Calculated properties

formula; space group; case; method; remark; result; experiment
tetragonal HfIr8; I4/mmm; -; SevenNet-l3i5 (machine-learned potential); -; "shear modulus (Hill average) 110.9 GPa; Young's modulus (Hill average) 296.7 GPa; elastic constant C11 464.5 GPa; elastic constant C12 178.1 GPa; elastic constant C13 260.9 GPa; elastic constant C33 411.7 GPa"; -
trigonal Sn5S6Se4; P3m1; neutral sulfur-on-selenium antisite (site 2 of 4), 45-atom supercell; HISS; -; "calculated widest gap near the Fermi level 1.551 eV; calculated gap between filled and empty levels 1.551 eV"; undoped SnS1.2Se0.8 (alloy, P-3m1): optical gap 1.71 eV (300 K, piezoreflectance)
orthorhombic Ti6InBi; Amm2; neutral vacancy on the bismuth sublattice, 32-atom supercell; SCAN; doubtful: the average over energy may be far from the value at the Fermi level itself, and can even change the other way; density of states within about 0.4 eV of the Fermi level 1.274 states/eV per atom; -
orthorhombic Hf3Mo2Pd; Cmmm; (010) surface, 6.9 Å thin film; TM; -; density of states within about 0.2 eV of the Fermi level 1.093 states/eV per atom; -
monoclinic Rb2TiBr4I2; C2/m; -; r²SCAN; -; volume 36.2 Å³/atom; -
pyrite-type SnO2; Pa-3; Si substituting for O, 1 in 16; r²SCAN; -; "lattice constant a 5.235 Å; mean distance from the doped site to its 3 nearest neighbours 2.180 Å; change in volume per atom 8.018 %"; -
rhombohedral SrMgPd2; R-3m; (11-20) surface, 4.5 Å thin film; GGA-PBEsol; -; density of states within about 0.2 eV of the Fermi level 0.542 states/eV per atom; -
tetragonal Y2ZrP3; I4/mmm; neutral interstitial zirconium, 30-atom supercell, elemental reference states; PET-MAD-S 1.6 (machine-learned potential); -; formation energy 3.46 eV; -
orthorhombic Tl2S2Te; Cmc2_1; (110) surface, 17.8 Å thin film; HSE; -; calculated smallest direct gap 1.493 eV; -
orthorhombic RbInPo; Cmcm; (110) surface, 8.9 Å thin film; HSE; -; calculated band gap 0.69 eV; -
VB3; R-3m; (11-20) surface, 5.8 Å film; r²SCAN; -; density of states within about 0.2 eV of the Fermi level 0.304 states/eV per atom; -
orthorhombic Pd5PtGe3; Amm2; -; GGA-PBEsol; -; volume 14.8 Å³/atom; -